First-principles data

scheelite-type LiYbF4 by HSE06 => theoretical least direct gap 6.68 eV
MgPdBr6 (#146) by vdW-DF-cx => volume 27 Å³ per atom
BaAs2O6 (#98) by r2SCAN => density 5.27 g/cm³, energy above competing phases 107 meV/atom, cohesive energy 4.57 eV/atom
CaYON (#123) by r2SCAN => volume 14 Å³ per atom
Mg2NiCu3 (#166) by r2SCAN => volume 14 Å³ per atom
ScNbAl6 (#123) by r2SCAN => bulk modulus 110 GPa
Sc3V2F15 (#6) by r2SCAN+U => largest atomic moment 1.54 μB, magnetisation 0.00 T, lead of parallel spins over the best other order -8.1 meV per magnetic atom
Li4BrCl3 (#148) by PBE => net moment 0.0 μB per atom
Na2LiCuTe2 (#72) by PBE => net moment 0.0 μB per atom
Na4Tl3FeO8 (#12) by r2SCAN+U => largest atomic moment 4.02 μB, magnetisation 0.00 T, lead of parallel spins over the best other order -3 meV per magnetic atom
MnCoNiAs (#129) by PBE => largest atomic moment 3.38 μB, magnetisation 1.24 T, size of the spin polarisation at Fermi level 15 %, lead of parallel spins over the best other order 18 meV per magnetic atom
cubic perovskite BaCoO3 by r2SCAN => largest atomic moment 2.44 μB, magnetisation 0.65 T, size of the spin polarisation at Fermi level 55 % [experiment: BaCoO3 (hexagonal, chains of face-sharing CoO6 octahedra, P63/mmc): ordered moment = 0.53 μB (for Co, neutron powder diffraction)]
BiSb3Te6 (#160) by r2SCAN+D4 => volume 34 Å³ per atom
NiTcO3 (#161) by r2SCAN+U fit to orders, Monte Carlo => Néel temperature by the fit to orders 393 K
CeMoSi (#59) by r2SCAN => density 7.08 g/cm³, energy above competing phases 57 meV/atom, cohesive energy 5.21 eV/atom, states at Fermi level 1.15 per eV per atom
B3P3N8 (#6) by HSE06 => theoretical band gap 3.7 eV